Calculated properties

[rVV10] 3R-molybdenum(IV) telluride (R3m, rhombohedral): calculated lowest direct band-gap energy E_dir = 1.000 eV [experiment: MoTe2 (P63/mmc): smallest direct gap 1.03 eV (room-temperature photoluminescence)]
[MACE-MPA-0 (machine-learned potential)] Ti₄VN₅ (titanium vanadium nitride) (R-3m, rhombohedral): G_Hill = 143.2 GPa, E_Hill = 358.4 GPa, C11 = 420.6 GPa, C12 = 134.1 GPa, C13 = 166.3 GPa, C33 = 386.6 GPa